Calculated properties

Q: What does vdW-DF-cx give for the (11-20) facet of BaRhPd2Ga4 (#166) (10.6 Å thick) (remark: doubtful: it includes the strain energy of another functional's geometry)?
A: The surface energy per unit area is 1.15 J/m^2.

Q: What does SevenNet-l3i5 (machine-learned potential) give for InSbTe2 (#166)?
A: The polycrystalline shear modulus in the Voigt-Reuss-Hill approximation is 13.86 GPa, the Young's modulus (Voigt–Reuss–Hill average) is 35.69 GPa, the elastic constant C11 is 51.19 GPa, the elastic constant C12 is 18.71 GPa, the elastic constant C13 is 21.38 GPa and the elastic constant C33 is 31.94 GPa.

Q: What does HSE06 give for RbCrCl3 (#15) (remark: not the ground state)?
A: The volume per atom is 28.6 Å^3/atom.

Task: estimate the HSE06 result for Ga_Al^× (site 2 of 4) in InGa3Al4P8 (#160) (48-atom supercell, elemental reference states) (remark: doubtful: it includes the strain energy of another functional's geometry).
Answer: defect formation enthalpy ΔHf 0.44 eV

Q: What does r2SCAN give for CSn3 (Pmmn)?
A: The calculated electronic band gap is 0.00 eV.

Task: estimate the PBEsol result for v_La^× in Sr3La3ScSe8 (#166) (30-atom supercell, elemental reference states).
Answer: defect formation enthalpy ΔHf 3.14 eV

Task: estimate the r2SCAN result for Na_K in a sheet of KOsOBr4 (substitution level 1/4).
Answer: cell length a 3.683 Å, b 7.667 Å, thickness between the outermost atoms 3.602 Å, mean dopant–neighbour distance over the 16 closest atoms 3.614 Å and areal strain based on area per atom -1.710 %

Task: estimate the LDA result for a sheet of MoReS3Te (Pm) (1 layer).
Answer: average DOS within approximately ±0.2 eV of the Fermi level 0.642 states/eV per atom

Q: What does PBEsol give for Si_Al in Hf2ZrAl (#123) (substitution level 1/8)?
A: The substitution energy is -0.33 eV.

Task: estimate the LDA result for Ru2Co3 (#71).
Answer: calculated electronic band gap 0.00 eV

Q: What does r2SCAN give for v_Se^× (site 2 of 3) in Cd2Hg2SSe3 (#156) (32-atom host supercell)?
A: The calculated widest DOS gap near the Fermi level EF is 0.896 eV and the calculated HOMO-LUMO energy gap ΔEHL is 0.896 eV.

Task: estimate the r2SCAN result for the (010) surface of Cu3Nb2O8 (P-1) (4.8 Å film) (remark: not the ground state).
Answer: CBM depth below vacuum 7.09 eV

Task: estimate the sX-LDA result for RbSrCl2Br (#127).
Answer: calculated electronic band gap 5.27 eV

Q: What does r2SCAN give for Ta7Se12 (C2/m) (remark: doubtful: it includes the strain energy of another functional's geometry)?
A: The formation energy from the elements is -0.89 eV atom⁻¹.

Task: estimate the r2SCAN result for v_As^× in B2AsP (#115) (32-atom supercell, elemental reference states).
Answer: defect formation enthalpy ΔHf 5.41 eV

Task: estimate the MACE-MPA-0 (machine-learned potential) result for Nb2FeNiSn2 (#122).
Answer: bulk modulus B 178 GPa

Task: estimate the MACE-MPA-0 (machine-learned potential) result for a neutral Pd interstitial in Ca2Pd9Sb4 (P-3m1) (45-atom cell, from the pure elements).
Answer: defect formation enthalpy ΔHf -0.41 eV

Q: What does PBEsol give for the (001) surface of K2CdSnS4 (I-42m) (13.4 Å film)?
A: The CBM depth below vacuum is 5.51 eV.

Task: estimate the LDA result for the (010) facet of MnP-type iridium monosilicide (9.7 Å thick).
Answer: work function 4.91 eV
Experimentally, IrSi (Pnma) has a work function of 5.08 eV (photoemission in UHV).

Q: What does PBEsol give for Mn_Cu (next to 1 Al and 7 Zn) in Cu6Zn5Al (#12) (substitution level 1/18)?
A: The average DOS within approximately ±0.4 eV of the Fermi level is 0.273 states/eV per atom, the spin polarization near the Fermi level is -13.94 %, the cell spin magnetic moment is 3.549 μB and the largest atomic spin magnetic moment is 3.212 μB.

Task: estimate the LDA result for a (001) film of VW (about 9 Å thick ({110} on the underlying cubic axes)).
Answer: work function 5.01 eV

Task: estimate the PBEsol result for CrGeO4 (I41md).
Answer: elastic constant C13 170.4 GPa, elastic constant C33 506.0 GPa, elastic constant C44 142.4 GPa, largest atomic spin magnetic moment 1.771 μB, ν (Hill average) 0.278 and isotropic aggregate VP 8.686 km/s

Q: What does r2SCAN+SOC give for the (100) facet of Sr2CaZn9 (#12) (9.0 Å thick) (remark: doubtful)?
A: The average DOS within approximately ±0.2 eV of the Fermi level is 0.508 states/eV per atom.

Task: estimate the HSE06 result for the (001) facet of Cu2HfS2Se (#12) (13.3 Å thick).
Answer: calculated electronic band gap 1.55 eV

Q: What does HSE06 give for the (001) facet of Mg2Au3Ag4 (#12) (8.1 Å thick)?
A: The average DOS within approximately ±0.2 eV of the Fermi level is 0.300 states/eV per atom.

Q: What does HSE06 give for the (100) facet of Nb4Pt (#69) (3.4 Å thick) (remark: doubtful: it includes the strain energy of another functional's geometry)?
A: The surface energy per unit area is 2.56 J/m^2.

Q: What does r2SCAN give for a sheet of antimony sulfide (Sb2S3)?
A: The ionization potential is 5.50 eV.

Q: What does r2SCAN+D4 give for the (11-20) surface of LuLaO2 (R-3m) (5.1 Å film)?
A: The work function is 2.92 eV.

Task: estimate the PBEsol result for the (110) surface of TiAuAl (F-43m) (12.8 Å film).
Answer: work function 4.15 eV

Task: estimate the vdW-DF-cx result for LaYAsSb (#160).
Answer: calculated electronic band gap 0.00 eV

Task: estimate the PBEsol+D3 result for the (100) facet of Mg2CdZn2Se5 (#119) (8.2 Å thick).
Answer: ionization potential 5.77 eV

Q: What does HSEsol give for VB3 (#166)?
A: The calculated electronic band gap is 0.00 eV.